Calculated properties

Calculations on Mg$_3$P$_2$ (magnesium phosphide) (space group P-3m1, #164) with PET-MAD-S 1.6 (machine-learned potential) yield a V/N of 19.4 Å³/atom. When Mg3P2 (Pn-3m) is measured, the volume is 20.75 Å³/atom (diffraction).
With PBEsol, we obtain for smithsonite (zinc carbonate) (space group R-3c, #167) (+0.5% isotropic strain within the (0001) plane) a computed energy band gap of 3.62 eV.
Calculations on TiSiO$_4$ (titanium orthosilicate) (space group R-3m, #166) with PBEsol (remark: doubtful: it includes the strain energy of another functional's geometry) yield a formation energy from the elements of -2.87 eV/atom.
Calculations on the chromium iron oxide CrFe$_3$O$_6$ (space group R3, #146) with rigid-ion Morse (force field) yield a modulus of rigidity (Hill average) of 113.4 GPa, a VRH-averaged elastic modulus E of 292.5 GPa, a C11 of 386.9 GPa, a C12 of 163.3 GPa, a C13 of 159.5 GPa and a C33 of 347.1 GPa.
With HSE06, we obtain for O8 Si1 Zr3 (space group R-3m, #166) a computed E$_g$^dir of 5.042 eV.
Calculations on Ag1 Cd1 O4 P1 (space group Cmcm, #63) (-1.5% isotropic strain within the (001) plane) with PET-OMAD-S (machine-learned potential) yield a strain energy E$_s$ of 2.642 meV/atom and a mean biaxial stress (tension positive) of -2.250 GPa.
Calculations on the cadmium zinc sulfide CdZn$_5$S$_6$ (space group R3m, #160) (+2% strain along [0001], no Poisson relaxation) with PBEsol yield a mean nearest-neighbour distance of 2.354 angstrom, a shortest bond length from Cd to its first coordination sphere of 2.482 angstrom and a longest Cd bond length in the first coordination shell of 2.538 angstrom.
Calculations on the gallium tantalum carbide GaTaC$_2$ (space group P3m1, #156) with PBE yield a density of states within about 0.4 eV of the Fermi energy of 0.289 states/eV per atom.
Calculations on LaLuAl2O6 (space group I-42m) (+1% biaxial strain in the (001) plane) with PBEsol yield a m$_e$* of 0.73 m₀.
With PBEsol, we obtain for the barium niobium oxide BaNb$_3$O$_6$ (space group R3m, #160) (-0.5% [0001] uniaxial strain) a density of states within about 0.2 eV of the Fermi energy of 0.340 states/eV per atom, a strain energy E$_s$ of 0.398 meV/atom and a uniaxial stress σ (positive in tension) of -1.936 GPa.
Calculations on the zirconium titanium nitride ZrTi$_4$N$_5$ (space group I4/m, #87) (+2% (001) biaxial strain, out-of-plane dimension fixed) with revPBE yield a computed energy band gap of 0.00 eV.
With r2SCAN, we obtain for the magnesium tin oxide MgSn$_5$O$_6$ (space group Cm, #8) a m$_e$* of 0.33 m₀.